First-principles data

| formula | symmetry | case | theory | result | observed |
|---|---|---|---|---|---|
| rutile-type tungsten dioxide | - | - | DFT-PBE | average volume per atom 11.1 Å³/atom | WO2 (P21/c): volume 11.09 Å³/atom (diffraction) |
| wurtzite InN | P63mc | (11-20) surface, 7.1 Å film | RPBE | electron affinity χ 4.58 eV | InN (P63mc): electron affinity 5.8 eV (approximate) |
| Ge2RhVTe6 | R3 | sheet, 2 layers | PBE+D3(BJ) | N(E) within ~0.2 eV of E_F 0.468 states/eV per atom; spin polarization near the Fermi level 86.90 %; maximum atom-resolved spin moment 1.937 μ_B | - |
| magnesium zinc oxide Mg₂ZnO₃ | P3̄m1, #164 | (101̄0)-oriented surface, d_slab = 7.8 Å | PBE+rVV10L | VBM depth below vacuum 4.09 eV | - |